First-principles data

* Cu2 O4 S1 [Fddd]: LDA theoretical largest E$_g$ near the Fermi energy 1.385 eV, theoretical highest occupied to lowest unoccupied eigenvalue gap 1.385 eV
* Br3 Cu4 I1 [P$\bar{4}$3m]: PBEsol+U (remark: doubtful: it includes the strain energy of another functional's geometry) E$_{mix}$ (ref. CuI and CuBr, both F$\bar{4}$3m) 5.673 meV per atom
* In2 S1 Se1 [P6$_3$mc], 2D sheet, N = 2 layers: PBE+D3 (remark: doubtful) ionization potential 5.67 eV
* η2-AlCu: AM05 N(E) within ~0.4 eV of E$_F$ 0.185 states/eV per atom
* (100) anatase-type SnO$_2$ surface, 6.0 Å slab: r2SCAN EA 4.97 eV [experimental value: SnO2 (P42/mnm): electron affinity = 4.8 eV]
* 6H-CdI2 [P-3m1], sheet, 4 layers: HSE06 theoretical lowest direct bandgap 3.338 eV [experimental value: CdI2 (P63mc): smallest direct gap = 3.8 eV (at an unstated temperature, by optical reflectivity, on a single crystal)]
* Ge1 S2 Si1 Zr2 [P$\bar{4}$m2], neutral Ge-site vacancy (VGe), 24-atom cell, chemical potentials of the pure elements: MS2 (remark: doubtful: it includes the strain energy of another functional's geometry) formation energy E$_f$ 2.05 eV
* (11$\bar{2}$0) Al1 B1 N1 Sb1 surface [R3m], 10.2 Å slab: PET-OMat-S (machine-learned potential) surface formation energy 0.30 J m-2